Formula	Space group	System	Functional	Remark	Result	experiment
Sn2Si7C	R3m	+1.5% biaxial strain in the (0001) plane, other dimensions held	MACE-MPA-0 (machine-learned potential)	-	frequency of the lowest Γ-point optical mode (negative values denote imaginary frequencies) 47.76 cm-1	-
Y3Fe2In	P4/mmm, tetragonal	-	r²SCAN	doubtful: it relaxed to a cell whose proportions differ from the given one's by over 8%	formation energy -0.1 eV per atom	-
ordered Mg0.4Cd0.2Zn0.4Se	I-4m2, tetragonal	-	r²SCAN	-	hole effective mass m_h* harmonically averaged over directions 0.413 mₑ	-
GaScSeTe2	R-3m	-	optPBE-vdW	-	computed bandgap energy 0.0 eV	-
MgSiN2	Cm, monoclinic	-	GGA-PBEsol	-	total (electronic + ionic) dielectric constant 9	MgSiN2 (Pna21): static permittivity = 10 (powder)
MgZr3Ti2	P4/mmm	-	GGA-PBEsol	without LO-TO splitting	highest phonon wavenumber at q = 0 (without LO–TO splitting) 237 cm-1	-
Ca2CoNi2	C2/m, monoclinic	-	DFT-LDA	not the ground state	N(E) within ~0.4 eV of E_F 1.151 states/eV per atom; largest on-site spin moment 0.597 μ_B	-
KCu2SbSe4	I-42m	-	HISS	doubtful: it relaxed to a cell whose proportions differ from the given one's by over 8%	atomic volume 26 A^3/atom	-
PbLaS2F	P4/nmm	-	r2SCAN+SOC	-	atomic volume 24 A^3/atom	-
BaSrScNbO6	Cm	+1% biaxial strain in the (001) plane, other dimensions held	HSE	-	computed direct band gap 4.312 eV	-
HfGeO4	I41/a, tetragonal	-	HSE	-	computed direct band gap 6.361 eV	-
LaPtP	P63/mmc	-	LDA+SOC	-	N(E) within ~0.2 eV of E_F 0.424 states/eV per atom	-
ordered BaMgSe0.5S1.5	Pmm2, orthorhombic	-	MS1	-	formation energy -1.9 eV per atom	-
hexagonal InGaO3	P63/mmc	+1.5% shear strain between [0001] and [11-20]	GGA-PBEsol	-	total (electronic + ionic) dielectric constant 13	-
MoP	P-6m2	+0.5% biaxial strain in the (0001) plane	GGA-PBEsol	-	N(E) within ~0.2 eV of E_F 0.400 states/eV per atom; average Fermi velocity 6.112 10⁵ m/s; Drude plasma energy ħω_p averaged over directions 5.497 eV; in-plane Drude plasma frequency 5.220 eV; c-axis Drude plasma frequency 6.011 eV; ρ × λ (directional average) 11.06 10⁻¹⁶ Ω m²	-
Sn2PtS4Se2	C2/m, monoclinic	-	PET-MAD-S 1.6+D3(BJ) (machine-learned potential)	-	frequency of the lowest Γ-point optical mode (negative values denote imaginary frequencies) 57.65 cm-1	-
Pb2CoZnO2Se2	P3m1, trigonal	-	SevenNet-0 (machine-learned potential)	not the ground state	Hill-averaged shear modulus G_H 13.86 GPa; Hill-averaged Young's modulus 37.82 GPa; second-order elastic constant C11 60.91 GPa; second-order elastic constant C12 32.17 GPa; second-order elastic constant C13 41.72 GPa; second-order elastic constant C33 69.86 GPa	-
Ca2ZrMnO6	Fm-3m, cubic	-	MS-B86bl	not the ground state	atomic volume 12 A^3/atom	-
Cs5AuCl4	I4/mmm, tetragonal	-	PET-OMat-S (machine-learned potential)	-	bulk elastic modulus 11 GPa	-
RaSrSTe	R3m, rhombohedral	-	GGA-PBEsol	-	frequency of the lowest Γ-point optical mode (negative values denote imaginary frequencies) 68.00 cm-1; ε_∞ (isotropic average) 5.692; directionally averaged long-wavelength refractive index 2.386; Δn (n_e − n_o) -0.003	-
RbMgBi	P4/nmm, tetragonal	-	HSE	without LO-TO splitting	highest phonon wavenumber at q = 0 (without LO–TO splitting) 245 cm-1	-
TiTa4Mo	P-1, triclinic	-	HSE	-	N(E) within ~0.4 eV of E_F 0.924 states/eV per atom	-
RuCuAl2	R3m, rhombohedral	-	HISS	doubtful	average Fermi velocity 7.301 10⁵ m/s	-
chalcopyrite CuGaS2	I-42d	-	r²SCAN	-	mass density 4.406 g cm⁻³; avg. NN distance r_NN 2.295 angstrom; a-axis lattice constant 5.321 angstrom; lattice constant c 10.51 angstrom; avg. distance from Ga to its 4 NNs 2.294 angstrom	density = 4.38 g/cm³ (chalcopyrite, 298 K), a = 5.36 Å (298 K)